First-principles data

Gd6PdGa3 (C2/m) | r2SCAN | mean atomic volume: 25 A^3/atom
NaLuSi2O4(OH)4 (C2) | r2SCAN+rVV10 | mean atomic volume: 9 A^3/atom
Ba2VO4 (I4/mmm) | HSE06 | mean atomic volume: 15 A^3/atom
BaSmIr (P-421m) | r2SCAN | mean atomic volume: 31 A^3/atom
KCu2Se2 (I4/mmm) | r2SCAN+rVV10 | mean atomic volume: 21 A^3/atom; vs experiment: KCu2Se2 (Fmmm): volume 21.91 Å³/atom (diffraction)
SrScO(BO3) (Pnma) | r2SCAN | mean atomic volume: 13 A^3/atom
Y2NbBe4S (R-3m) | r2SCAN | mean atomic volume: 16 A^3/atom
SrCaHf2O6 (Pmc21) | r2SCAN | mean atomic volume: 13 A^3/atom
Gd2AgGa3 (P3m1) | r2SCAN | mean atomic volume: 21 A^3/atom
Tl2HfF6 (Amm2) | HSE06 | mean atomic volume: 18 A^3/atom
CrTi2O4 (Fd-3m) | r2SCAN | mean atomic volume: 11 A^3/atom
CeTl3 (Pm-3m) | r2SCAN | mean atomic volume: 28 A^3/atom
Sr2MnOsO6 (C2/m) | r2SCAN | mean atomic volume: 12 A^3/atom
K2NbSbO6 (Fm-3m) | PBE | mean atomic volume: 13 A^3/atom
LaWN3 (C2/c) | r2SCAN | mean atomic volume: 20 A^3/atom
β-LiAsSe2 | r2SCAN+rVV10 | mean atomic volume: 22 A^3/atom; vs experiment: volume 21.74 Å³/atom (100 K, diffraction)
NbMnCo2 (Fm-3m) | r2SCAN | mean atomic volume: 13 A^3/atom
CsAgO2 (Cmcm) | r2SCAN | mean atomic volume: 24 A^3/atom
BaMnRhP2 (P4/nmm) | r2SCAN | mean atomic volume: 21 A^3/atom
Fe3Al10 (P63/mmc), no spin | r2SCAN | mean atomic volume: 14 A^3/atom
Cs2PoF6 (Fm-3m) | r2SCAN+rVV10 | mean atomic volume: 22 A^3/atom
YbCN3H3 (P63/m) | PBE | mean atomic volume: 10 A^3/atom; vs experiment: volume 9.99 Å³/atom (293 K, diffraction)
L12 ScIr3 (Pm-3m) | PBE | mean atomic volume: 15 A^3/atom
AgI (R3m) | r2SCAN+D4 | mean atomic volume: 32 A^3/atom; vs experiment: AgI (P6mm): volume 34.45 Å³/atom (diffraction)